KAlSbH (R3m) by WC -> elastic Debye temperature 257.1 K
Pb2Sn2HgTe5 (Cm) by GGA-PBEsol -> lowest optical phonon at the zone centre (negative if imaginary) 16.27 cm⁻¹
HgSe (P4_2/mnm) by r²SCAN (remark: doubtful) -> energy of formation -0.20 eV per atom [experimental value: HgSe (F-43m): formation enthalpy = -59.5 kJ/mol (298 K)]
Be5NbO6 (C2/m) by r²SCAN -> lowest optical phonon at the zone centre (negative if imaginary) -436.6 cm⁻¹
rhombohedral BiFeO3 (R3c), -2% equibiaxial strain in (0001) by SCAN+rVV10 -> volume 11.9 Å³ per atom [experimental value: unstrained BiFeO3 (R3c): volume = 12.47 Å³/atom (295 K, diffraction)]
InGa3Ge4O14 (R-3m) by HSE -> volume 9.7 Å³ per atom
ordered AlAs0.5Sb0.5 (R-3m) by r²SCAN -> volume 20.8 Å³ per atom
Cd2MgS2Te (I-4m2) by r²SCAN (remark: without LO-TO splitting) -> top optical phonon 329 cm⁻¹
NaRb2TlI6 (R-3) by r²SCAN (remark: doubtful) -> mean electronic relative permittivity 4.706, long-wavelength refractive index (mean over directions) 2.169
SnPt2S2Se4 (C2) by rVV10 -> volume 23.4 Å³ per atom
Ti5MoAu2 (P-4m2) by GGA-PBEsol -> bulk modulus 171 GPa
GeSi2 (Imma) by N12-SX -> calculated band gap 1.13 eV